DFT results

With DFT (PBEsol), we obtain for a sheet of GaTe (remark: without LO-TO splitting) a top zone-centre optical mode of 290 cm^-1.
Calculations on Mo1 Ru1 V2 (Fm$\bar{3}$m, No. 225) (at 6 gigapascals) with DFT (PBEsol) (remark: without LO-TO splitting) yield a top zone-centre optical mode of 260 cm^-1.
Calculations on BaCa2S3 (P-3m1) with PET-OMat-S (machine-learned potential) (remark: without LO-TO splitting) yield a top zone-centre optical mode of 290 cm^-1.
With PET-OMat-S (machine-learned potential), we obtain for Al1 Hf2 Zr3 (R32, No. 155) (remark: without LO-TO splitting) a top zone-centre optical mode of 292 cm^-1.
With MACE-MPA-0 (machine-learned potential), we obtain for Cu2 S1 Se1 (P$\bar{6}$m2, No. 187) (remark: without LO-TO splitting) a top zone-centre optical mode of 194 cm^-1.
Calculations on Ge5 Si1 (Imm2, No. 44) (+1% equibiaxial strain in (001), other strain components zero) with Tersoff (force field) (remark: without LO-TO splitting) yield a top zone-centre optical mode of 418 cm^-1.
With PET-OMat-S (machine-learned potential), we obtain for Cd7ZnTe8 (P3m1) (remark: without LO-TO splitting) a top zone-centre optical mode of 169 cm^-1.
With rVV10, we obtain for gold dioxide (AuO$_2$) (P4$_2$/mnm, No. 136) (remark: without LO-TO splitting) a top zone-centre optical mode of 586 cm^-1.
With MACE-MPA-0 (machine-learned potential), we obtain for Ag1 Co1 Mn2 Sb2 (R3m, No. 160) (remark: without LO-TO splitting) a top zone-centre optical mode of 240 cm^-1.
With rVV10, we obtain for α-tin monosulfide (Pnma, No. 62) (+2.4% equibiaxial strain in (100), other strain components zero) (remark: without LO-TO splitting) a top zone-centre optical mode of 270 cm^-1.
With DFT (r2SCAN), we obtain for CuCd (Pm-3m) (+0.5% biaxial strain in the (001) plane) (remark: without LO-TO splitting) a top zone-centre optical mode of 162 cm^-1.
Calculations on magnesium silicon phosphide (MgSiP$_2$) (P3m1, No. 156) (at the lattice parameters of MgSiAs$_2$) with AM05 (remark: without LO-TO splitting) yield a top zone-centre optical mode of 496 cm^-1.
With MACE-MPA-0 (machine-learned potential), we obtain for Ba1 Mn2 O6 Sr1 (P4/mmm, No. 123) (remark: not the ground state; without LO-TO splitting) a top zone-centre optical mode of 381 cm^-1.
With DFT (PBEsol), we obtain for Ag1 La1 O2 (R$\bar{3}$m, No. 166) (ε_[0001] = +2%, uniaxial) (remark: without LO-TO splitting) a top zone-centre optical mode of 562 cm^-1.
With DFT (PBE), we obtain for alpha-sodium aluminate (R$\bar{3}$m, No. 166) (remark: without LO-TO splitting) a top zone-centre optical mode of 651 cm^-1.
With WC, we obtain for Ge2 S1 Te1 (Pm, No. 6) (remark: without LO-TO splitting) a top zone-centre optical mode of 231 cm^-1.
With DFT (PBEsol), we obtain for Hf2ZrSnO8 (Pmm2) (remark: without LO-TO splitting) a top zone-centre optical mode of 670 cm^-1.
Calculations on BeZnSeTe (P3m1) with PET-MAD-S 1.6 (machine-learned potential) (remark: without LO-TO splitting) yield a top zone-centre optical mode of 462 cm^-1.
With DFT (r2SCAN), we obtain for rock-salt scandium monoselenide (remark: without LO-TO splitting) a top zone-centre optical mode of 238 cm^-1.
Calculations on antiferrodistortive STO (-1.5% isotropic strain within the (001) plane) with PET-OMat-S (machine-learned potential) (remark: without LO-TO splitting) yield a top zone-centre optical mode of 807 cm^-1. When unstrained SrTiO3 (cubic perovskite, Pm-3m) is measured, the highest zone-centre phonon is 544 cm⁻¹ (single crystal, 300 K, infrared ellipsometry).
Calculations on Al1 In1 Sb2 (R3m, No. 160) (+0.75% isotropic strain within the (0001) plane) with DFT (PBEsol) (remark: without LO-TO splitting) yield a top zone-centre optical mode of 305 cm^-1.
Calculations on Al2 N1 P1 (R3m, No. 160) (+2% [1$\bar{1}$00] uniaxial strain, lateral dimensions fixed) with PET-MAD-S 1.6 (machine-learned potential) (remark: without LO-TO splitting) yield a top zone-centre optical mode of 667 cm^-1.
With PET-OMat-S (machine-learned potential), we obtain for 2H-silicon carbide (P6$_3$mc, No. 186) (+0.75% isotropic strain within the (0001) plane) (remark: without LO-TO splitting) a top zone-centre optical mode of 798 cm^-1. Measurements on unstrained SiC (3-layer polytype, F-43m) find a highest zone-centre phonon of 795 cm⁻¹ (Raman).
With PET-OMAD-S (machine-learned potential), we obtain for Ge2 Hf2 S1 Se1 (P4mm, No. 99) (remark: without LO-TO splitting) a top zone-centre optical mode of 255 cm^-1.